Calculated properties

compound & space group & system & theory & remark & result & experiment \\
\hline
CaScO2 & R-3m & - & DFT-r2SCAN & - & density 4.01 g/cm³; energy above competing phases 90 meV/atom; cohesive energy 6.09 eV/atom; states at Fermi level 0.32 per eV per atom & - \\
TiBeGe & Cmcm & - & a learned potential, on a structure that the potential relaxed and DFT didn't & - & volume by a learned potential, on a structure that it relaxed and DFT didn't 13.57 Å³ per atom; formation energy by a learned potential, on a structure that it relaxed and DFT didn't -0.165 eV per atom; energy above rivals by a learned potential, on a structure that it relaxed and DFT didn't 283 meV per atom & - \\
SrCdSi & P-6m2 & - & a learned potential, on a structure that the potential relaxed and DFT didn't & - & volume by a learned potential, on a structure that it relaxed and DFT didn't 26.47 Å³ per atom; formation energy by a learned potential, on a structure that it relaxed and DFT didn't -0.335 eV per atom; energy above rivals by a learned potential, on a structure that it relaxed and DFT didn't 58 meV per atom & - \\
BiNbO4 & P-1 & temperature: 300 & Boltzmann equation in r2SCAN & - & mean lattice thermal conductivity in r2SCAN at 300 K 1.82 W/(m K); lattice thermal conductivity in its worst direction at 300 K by the Boltzmann equation in r2SCAN 1.64 W/(m K); ratio of the best direction's lattice thermal conductivity to the worst's at 300 K by the Boltzmann equation in r2SCAN 1.20; mean width of the phonons, as a share of their frequency, in r2SCAN at 300 K 4.2 %; share of the lattice thermal conductivity that is tunnelling between modes at 300 K by the Boltzmann equation in r2SCAN 33 % & - \\
Pd2Se2S & Cmc21 & - & r2SCAN+rVV10 & - & formation energy -0.24 eV per atom & - \\
Al2CO & Pmc21 & - & DFT-HSE06 & - & calculated band gap 3.56 eV & - \\
GdFe2H6 & F-43m & - & DFT-HSE06 & - & formation energy -0.27 eV per atom & - \\
PtSbP & P213 & - & DFT-r2SCAN & - & electron effective mass 1.27 electron masses & - \\
NaTl2ScCl6 & Fm-3m & - & r2SCAN, averaged at 300 K & - & mean hole mass 2.064 mₑ & - \\
NiHfS2 & P63mc & temperature: 600, doping: 21 & a constant relaxation time in r2SCAN & - & Seebeck coefficient with 10²¹ electrons per cm³ at 600 K from the bands alone -173 μV/K; Seebeck coefficient with 10²¹ holes per cm³ at 600 K from the bands alone 36 μV/K & - \\
AuO2 & P42/mnm & - & DFT-PBEsol & - & volume 11.7 Å³ per atom & - \\
GaSe & C2/m & - & r2SCAN+rVV10 & without LO-TO splitting & highest zone-center phonon 309 cm⁻¹ & GaSe (ε, P-6m2): highest zone-centre phonon = 308 cm⁻¹ (298 K, A1' mode, Raman) \\
rock-salt AgBr & - & - & DFT-r2SCAN & - & density 6.44 g/cm³; energy above competing phases -49 meV/atom & density = 6.474 g/cm³ (bromyrite) \\
MgSb2O4 & P42/mbc & - & r2SCAN, averaged at 300 K & - & mean hole mass 2.21 mₑ & - \\
ordered Rb0.5Na0.5NbS2 & P-3m1 & - & DFT-r2SCAN & - & formation energy -1.38 eV per atom & - \\
CsMoAsO6 & Pnma & - & r2SCAN with independent particles and HSE06's gap, at 589 nm & - & birefringence at 589 nm, if that lies below the direct gap 0.118; refractive index at 589 nm, if that lies below the direct gap 2.30 & - \\
K2HfO3 & Cmc21 & - & r2SCAN+rVV10 & - & static dielectric constant 8.0 & - \\
K2NiF6 & Fm-3m & - & r2SCAN+U & - & magnetic moment 0.00 μB per atom & - \\
BaSnP & P4/nmm & - & DFT-r2SCAN & - & volume 32.7 Å³ per atom & - \\
NaGaBrCl3 & Cm & - & DFT-HSE06 & - & calculated least direct gap 5.39 eV & - \\
YNi4In & F-43m & - & DFT-r2SCAN & - & formation energy -0.36 eV per atom & - \\
Sc2NH2 & P-3m1 & - & isotropic Eliashberg theory in PBEsol & - & superconducting temperature by isotropic Eliashberg theory 0.0 K & - \\
LiMnBr4 & P21/c & - & DFT-HSE06 & - & calculated least direct gap 1.43 eV; density 4.02 g/cm³ & - \\
Hg2W2O7 & P-1 & - & DFT-r2SCAN & - & magnetic moment 0.00 μB per atom & - \\
Li2RhSi & F-43m & - & DFT-r2SCAN & - & width of the hyperbolic range of photon energy 0.00 eV; chroma C* 9; lightness L* 81; redness a* 8; yellowness b* 5; least plasma energy over polarisations 7.23 eV & - \\
ScPO4 & Cmcm & - & DFT-r2SCAN & - & magnetic moment 0.00 μB per atom & - \\
LuNiGe2 & Cmcm & - & DFT-r2SCAN & - & mean absorption of a small sphere in water from 700 to 1350 nm 6.6 μm² per μm³; mean absorption of a small sphere in water from 400 to 700 nm 15.1 μm² per μm³ & - \\
TiCu4Ag & F-43m & - & isotropic Eliashberg theory in PBEsol & - & superconducting temperature by isotropic Eliashberg theory 3.9 K & - \\
AuPo2Cl & Cmcm & - & r2SCAN+rVV10 & - & density 9.43 g/cm³; energy above competing phases -29 meV/atom; cohesive energy 2.84 eV/atom; states at Fermi level 0.10 per eV per atom & - \\
Bi2Ni9S8 & P4/mmm & - & r2SCAN+rVV10 & - & spin polarisation of the current, negative for the minority spin 0.0 %; root-mean-square Fermi velocity 2.80 10⁵ m/s; lowest plasma frequency of any direction 2.03 eV; resistivity times mean free path 33.4 10⁻¹⁶ Ω m²; resistivity times mean free path, along the best axis 28.1 10⁻¹⁶ Ω m²; resistivity times mean free path, along the worst axis 36.8 10⁻¹⁶ Ω m² & - \\
RbNaTe & Pnma & - & the Wannier-Mott model (on r2SCAN's masses and permittivity) & - & radius of the exciton by the Wannier-Mott model 12.1 Å; binding energy of the exciton by the Wannier-Mott model 0.147 eV & - \\
cubic BaSnO3 & Pm-3m & - & DFT-HSE06 & - & calculated least direct gap 2.95 eV & smallest direct gap = 3.57 eV (cubic perovskite, single crystal, 300 K, STEM-EELS) \\